DFT results

When Mg₃Zn₂Ag₃ in P6̄2m, No. 189 is calculated with TPSS, the computed band gap is 0.0 eV.
When NaMgAsO4 in I-4 is calculated with SCAN (remark: doubtful: it includes the strain energy of another functional's geometry), the energy of formation is -2.1 eV per atom.
We ran WC on elemental tantalum in Im3̄m, No. 229 and found that its computed band gap is 0.0 eV. Experimentally, it has a band gap of 0 eV (a metal, no gap).
When Co₂NiAl in P4/mmm, No. 123 (-3% axial strain along [110] at fixed cross-section) is calculated with HSE03 (remark: without LO-TO splitting), the top optical phonon is 366 cm⁻¹.
When NbPdS₂ in P6̄m2, No. 187 is calculated with AM05, the energy of formation is -0.8 eV per atom.
We ran MACE-MPA-0 (machine-learned potential) on Zr₂PdPt₃Al₂ in P3m1, No. 156 (remark: without LO-TO splitting) and found that its top optical phonon is 315 cm⁻¹.
We ran r2SCAN on ordered Cd₀.₂₅Hg₀.₂₅Zn₀.₅Se in P4̄2m, No. 111 and found that its mean electron mass is 0.08 electron masses.
When TiMnRhGe in F4̄3m, No. 216 (biaxial ε∥ = +0.8%, (001) plane) is calculated with LAK, the volume is 14 Å³ per atom.
When ordered AlP₀.₈Sb₀.₂ in R3m, No. 160 (biaxial ε∥ = +1%, (0001) plane) is calculated with HSE06, the computed band gap is 0.7 eV.
We ran PBEsol on Eu₄MgSe₂Te₃ in R3m, No. 160 and found that its net moment is 2.8 μB per atom.
We ran PET-OMat-S (machine-learned potential) on Ni₅GeAl in P4/mmm, No. 123 (remark: without LO-TO splitting) and found that its top optical phonon is 378 cm⁻¹.
When In₄N₂PAs in I4̄, No. 82 (biaxial ε∥ = -1.5%, (001) plane) is calculated with HSEsol, the computed band gap is 0.5 eV.
We ran HSE06 on orthorhombic dicadmium stannate (biaxial ε∥ = +2.4%, (100) plane) and found that its lattice constant a is 5.464 Å, its lattice constant b is 10.21 Å, its lattice constant c is 3.271 Å, its density is 7.416 g/cm³, its mean distance to the nearest neighbour is 2.122 Å and its shortest distance from Cd to its first shell of neighbours is 2.228 Å. Experiment gives Cd2SnO4 (Pbam) a = 5.546, b = 9.888, c = 3.193 Å (diffraction, on the paper's own axes).
When Y₃Ga in P4/mmm, No. 123 is calculated with PBEsol, the resistivity at 300 K is 65 μΩ cm.
When RbAuH₂I₄ in I222, No. 23 (using the RbAgH₂I₄ cell parameters) is calculated with HSE06, the lowest optical phonon at the zone centre (negative if imaginary) is -106.2 cm⁻¹.
When AlBAs₂ in R3m, No. 160 (-3% axial strain along [11̄00] at fixed cross-section) is calculated with r2SCAN, the computed smallest direct gap is 0.850 eV.
When Cs3TaTe2Po2 in Fmm2 is calculated with r2SCAN (remark: without LO-TO splitting), the top optical phonon is 218 cm⁻¹.
When GeBi₄Te₇ in P3̄m1, No. 164 (-2.4% axial strain along [112̄0] at fixed cross-section) is calculated with optB86b-vdW, the energy relative to the unstrained cell is 4.722 meV/atom and the uniaxial stress, positive in tension is -1.925 GPa.
When GdGa₃O₆ in R3, No. 146 (+1.2% uniaxial strain parallel to [0001]) is calculated with PBEsol+SOC, the largest spin moment on one atom is 6.736 μB and the largest orbital moment on one atom, in size is 0.018 μB.
When CsLiZnF₆ in P312, No. 149 (+3% shear deformation between [112̄0] and [11̄00]) is calculated with PBEsol, the lowest optical phonon at the zone centre (negative if imaginary) is 60.24 cm⁻¹.
When Zr6SeS3 in Amm2 is calculated with rVV10, the volume is 21 Å³ per atom.
We ran r²SCAN+D3(BJ)-ATM+SOC on ordered Ta₅Mo₀.₅W₀.₅ in C2/m, No. 12 and found that its volume is 17 Å³ per atom.
When ZrSHCl in R3m is calculated with LDA, the mean electron mass is 0.83 electron masses.
We ran vdW-DF2 on barium gallate in P2₁, No. 4 and found that its computed smallest direct gap is 2.691 eV.